Computed values

Compound & Symmetry & System & Functional & Remark & Result & lab value \\
\hline
ordered MoS1.5Te0.5 & No. 156 & - & LDA & - & calculated minimum direct band gap 1.032 eV & - \\
Ruddlesden-Popper Sr2SnO4 & I4/mmm & -1.2% biaxial strain in the (100) plane & PBE & - & CBM effective mass 0.35 mₑ & - \\
manganese(II) telluride & No. 194 & shear strain of +3.38% between the [0001] and [11-20] directions & LDA & doubtful & electronic DOS in a window of about ±0.2 eV centered on the Fermi energy 0.526 states/eV per atom & - \\
Cd6SeSTe4 & P3 & - & SevenNet-l3i5 (machine-learned potential) & - & formation energy from the elements -0.5 eV atom⁻¹ & - \\
ordered AlP0.5Sb0.5 & No. 160 & - & LDA & - & average volume per atom 24 Å³ per atom & - \\
Co2PtAl & No. 47 & - & EAM (force field) & - & bulk modulus K 169 GPa & - \\
Mg6GeZnSe8 & No. 12 & - & PBE & - & formation energy from the elements -1.0 eV atom⁻¹ & - \\
KLaZr2O6 & No. 123 & - & LDA & doubtful: it includes the strain energy of another functional's geometry & formation energy from the elements -3.6 eV atom⁻¹ & - \\
LuYAl2O6 & No. 155 & under 3 GPa pressure & PBE & - & average volume per atom 10 Å³ per atom & - \\
CrPt2CoO4 & C2/m & - & SevenNet-0 (machine-learned potential) & doubtful: it relaxed to a cell whose proportions differ from the given one's by over 8%; without LO-TO splitting & highest phonon wavenumber at q = 0 (without LO–TO splitting) 654 1/cm & - \\
zinc-blende indium(III) phosphide & - & under biaxial strain of +1.2% in the (001) plane & PBEsol & - & average volume per atom 26 Å³ per atom & unstrained InP (F-43m): volume 25.03 Å³/atom (diffraction) \\
Cd4HgTe5 & R3m & +0.8% biaxial strain in the (0001) plane & revPBE & - & average volume per atom 39 Å³ per atom & - \\